[GGA-PBE] rubidium hexafluorotitanate (space group P-3m1, no. 164): calculated band gap = 4.95 eV
[PET-OMAD-S (machine-learned potential)] SnPSe3 (space group P2_1/c, no. 14): energy of formation = -0.25 eV per atom
[GGA-PBEsol] Ta4MoC5 (space group R-3m, no. 166), biaxially strained by -1.5% in the (10-10) plane: strain normal to the (10-10) plane = 1.040 %
[LDA] Cu3O4 (space group I4_1/amd, no. 141): volume = 9.8 Å³ per atom
[PET-OMat-S+D3(BJ) (machine-learned potential)] cubic Ba2BiSbO6, biaxially strained by -1.2% in the (001) plane: volume = 15.7 Å³ per atom [measured: unstrained Ba2BiSbO6 (Fm-3m): volume 15.79 Å³/atom (diffraction)]
[GGA-PBE] rhombohedral BFO: volume = 12.8 Å³ per atom [measured: volume 12.36 Å³/atom (296 K, diffraction)]
[GW (G0W0@PBEsol)] InAlO3 (space group R3c, no. 161), biaxially strained by -0.5% in the (10-10) plane: calculated band gap = 3.87 eV
[PBE+U] Eu3Co6Sn5 (space group Immm): volume = 20.2 Å³ per atom
[GGA-PBEsol] Hf2GeSiTe2 (space group P-4m2, no. 115), biaxially strained by +3% in the (001) plane: lattice constant a = 3.812 Å, lattice constant c = 8.441 Å, density = 9.651 g/cm³, mean distance to the nearest neighbour = 2.811 Å, shortest distance from Si to its first shell of neighbours = 2.696 Å, longest distance from Si to its first shell of neighbours = 2.814 Å
[PET-OMat-S (machine-learned potential)] ZrTi2PtSi4 (space group Pm, no. 6), ε_[010] = +1.5%, uniaxial: volume = 15.7 Å³ per atom
[GW (G0W0@PBE)] alpha-quartz silicon dioxide (space group P3_221, no. 154): calculated band gap = 8.71 eV [measured: band gap 9.0 eV (quartz, approximate)]
[PBEsol+D3(BJ)] barium metal (space group Fm-3m, no. 225): density of states within about 0.4 eV of the Fermi level = 1.621 states/eV per atom, shear modulus (Hill average) = 5.82 GPa, Young's modulus (Hill average) = 14.15 GPa, energy relative to the bcc structure = 13.77 meV/atom, Poisson's ratio (Hill average) = 0.216 [measured: Ba (A2, Im-3m): Poisson's ratio 0.28 (298 K); Ba (Im-3m): shear modulus 4.86 GPa; Ba (bcc, Im-3m): Young's modulus 12.8 GPa]